First-principles data

| compound | symmetry | system | method | remark | result | measured |
|---|---|---|---|---|---|---|
| CuMg2Pt | Cmmm | using the Mg2PtPd cell parameters | HSE06 hybrid DFT | - | theoretical bandgap 0.00 eV | - |
| In6Ir | P4/mmm | -2% isotropic strain within the (001) plane | r2SCAN meta-GGA | doubtful | total energy per atom referenced to zero strain 3.799 meV per atom | - |
| MgS3Zn2 | I-4m2 | under 2 GPa | DFT (PBEsol) | - | theoretical Eg (direct) 2.505 eV | - |
| WAs2 | C2/m | +0.5% biaxial strain in the (001) plane | r2SCAN meta-GGA | - | lowest q = 0 optical phonon frequency ν_opt (minus sign if imaginary) 118.5 cm-1 | - |
| ordered Hg0.75Zn0.25Se | R3m | - | DFT-LDA | - | volume per atom 26.5 Å³ per atom | - |
| O6Os2Sr | P-31m | - | optB86b-vdW | doubtful: the gap is so narrow that the bands may be crossed or inverted | theoretical Eg (direct) 0.138 eV | - |
| ordered AuAl0.5Ga0.5S0.5Se1.5 | P1 | - | DFT (PBEsol) | - | density ρ 6.960 g/cm3; mean nearest-neighbour distance 2.382 Å; length of lattice vector a 5.815 Å; lattice parameter b 5.898 Å; unit cell dimension c 6.664 Å; mean interatomic distance between gallium and its 4 nearest neighbouring atoms 2.406 Å | - |
| VCu2Zn | P4/mmm | - | r2SCAN meta-GGA | - | ρλ perpendicular to the c-axis 5.623 10⁻¹⁶ Ω m²; (ρλ)_c 11.93 10⁻¹⁶ Ω m² | - |
| AsMgPSi | I212121 | - | DFT (PBEsol) | doubtful | average high-frequency dielectric constant 9.549; orientationally averaged refractive index in the long-wavelength limit 3.090 | - |
| As3Sr | C2/m | - | SevenNet-l3i5 (machine-learned potential) | - | highest Γ-point phonon frequency of the simulation cell 217.4 cm-1 | - |
| CaS2Sn | P4/nmm | relaxed from the Pmn2_1 phase | DFT-LDA | - | E_form -1.53 eV per atom | - |
| As5GaSc4 | Imm2 | - | PET-OMat-S (machine-learned potential) | - | VRH shear modulus G 9.25 GPa; Hill Young's modulus EH 26.27 GPa; VRH Poisson's ratio 0.420; aggregate compressional wave velocity VP 4.230 km s⁻¹; transverse acoustic velocity vT in polycrystalline form 1.574 km s⁻¹; elastic-constant Debye temperature TD 175.7 K | - |
| MgCu2GeSe4 | I-42m | -1.5% uniaxial strain along [001] | PET-OMat-S (machine-learned potential) | - | total energy per atom referenced to zero strain 0.588 meV per atom; applied uniaxial stress (σ > 0 for tension) -0.525 GPa | - |
| CsNbO3 | R3m | - | HSE12 | - | volume per atom 15.3 Å³ per atom | CsNbO3 (P21/c): volume 18.67 Å³/atom (diffraction) |
| OSc6Sn2 | Fm-3m | - | LAK | - | volume per atom 20.7 Å³ per atom | - |
| Mn6N | P-31m | +0.8% isotropic strain within the (0001) plane | SevenNet-l3i5 (machine-learned potential) | - | total energy per atom referenced to zero strain 0.908 meV per atom; average in-plane stress (tensile positive) 1.800 GPa | - |
| O2SSbZr4 | P-6m2 | - | DFT (PBEsol) | - | volume per atom 15.7 Å³ per atom | - |
| BHf2Te | R-3m | - | DFT (PBEsol) | - | bulk modulus B 129 GPa | - |
| ordered In0.5Al0.5P0.75As0.25 | R3m | -1.5% isotropic strain within the (0001) plane | r2SCAN meta-GGA | - | theoretical bandgap 1.01 eV | - |
| Cl3PSr3 | Pm-3m | - | DFT (PBEsol) | without LO-TO splitting | maximum zone-center phonon frequency (no LO-TO splitting) 226 cm-1 | - |
| Pt5Rh | P-62m | - | PET-OMat-S (machine-learned potential) | - | volume per atom 15.4 Å³ per atom | - |
| AlAsGa2InN3 | Pm | - | r2SCAN meta-GGA | - | density ρ 5.641 g/cm3; mean nearest-neighbour distance 2.015 Å; length of lattice vector a 5.994 Å; lattice parameter b 3.419 Å; unit cell dimension c 6.037 Å; angle β between the conventional lattice vectors a and c 108.7 degrees | - |
| CuGeHf | P63/mmc | - | PET-OMat-S (machine-learned potential) | - | volume per atom 16.2 Å³ per atom | - |
| Au3Hf2Mg | P4/mmm | - | mBEEF | - | volume per atom 18.1 Å³ per atom | - |